First-principles data

| Compound | Space group | Case | experimental value | Theory | V/N [Å3/atom] |
|---|---|---|---|---|---|
| Mo2STe7W2 | Cm | - | - | rev-vdW-DF2 | 24.6 |
| Ag | Im-3m | - | Ag (Fm-3m): volume 17.06 Å³/atom (diffraction) | RPBE | 19.0 |
| MoP4TaW2 | P-6m2 | - | - | MACE-MPA-0 (machine-learned potential) | 14.5 |
| As | Pm-3m | - | As (R-3m): volume 21.52 Å³/atom (299 K, diffraction) | PET-OMAD-S (machine-learned potential) | 19.6 |
| AgCl6Cs2Y | Fm-3m | - | - | revTPSS | 31.1 |
| AgInSi | I4mm | - | - | PET-OMat-S (machine-learned potential) | 19.8 |
| Cd2OS | P3m1 | +1.2% biaxial strain in the (0001) plane | - | PET-OMat-S+D3(BJ) (machine-learned potential) | 20.9 |
| CsHf2InO6 | P4/mmm | - | - | MACE-MPA-0 (machine-learned potential) | 14.5 |
| Ba3IrMn2O9 | R3m | - | - | GGA-PBEsol | 13.0 |
| cubic Br6Rb2Sn | - | 2 GPa | - | SevenNet-0+D3(BJ) (machine-learned potential) | 30.2 |
| cubic perovskite CsCaF3 | Pm-3m | - | - | DFT-LDA | 17.1 |
| Mo2W | P-3m1 | biaxially strained by +0.5% in the (0001) plane | - | GGA-PBEsol | 15.6 |